First-principles data

TmTe (Fm-3m, No. 225) / r2SCAN+rVV10 / volume per atom 27.5 Å³ per atom [measured: volume = 31.95 Å³/atom (diffraction)]
Ga10Ge2O19 (P1, No. 1) / r2SCAN meta-GGA / volume per atom 12.6 Å³ per atom
LaSbS3 (Pnma, No. 62) / r2SCAN meta-GGA / volume per atom 23.8 Å³ per atom
BiO2 (C2/c, No. 15), non-spin-polarized / HSE06 hybrid DFT / volume per atom 14.9 Å³ per atom [measured: BiO2 (C2/c): volume = 13.98 Å³/atom (diffraction)]
AgGe3Te4 (Pm) / r2SCAN+rVV10 / volume per atom 25.8 Å³ per atom
CdHf4N3 (P63/mmc) / r2SCAN meta-GGA / volume per atom 14.1 Å³ per atom
Ti2Zn3 (P4/m) / r2SCAN meta-GGA / volume per atom 15.1 Å³ per atom
Pd7Au5 (C2/m) / OFR2 / volume per atom 15.7 Å³ per atom
Hg3Cu2S4 (C2/c, No. 15) / r2SCAN+rVV10 / volume per atom 21.0 Å³ per atom
Nb3K2Se6 (R32, No. 155) / r2SCAN meta-GGA / volume per atom 24.6 Å³ per atom
Pt2LaLi3 (P6/mmm, No. 191) / r2SCAN meta-GGA / volume per atom 18.1 Å³ per atom
lautite (CuAsS) / DFT (PBEsol) / volume per atom 18.9 Å³ per atom [measured: volume = 19.37 Å³/atom (diffraction)]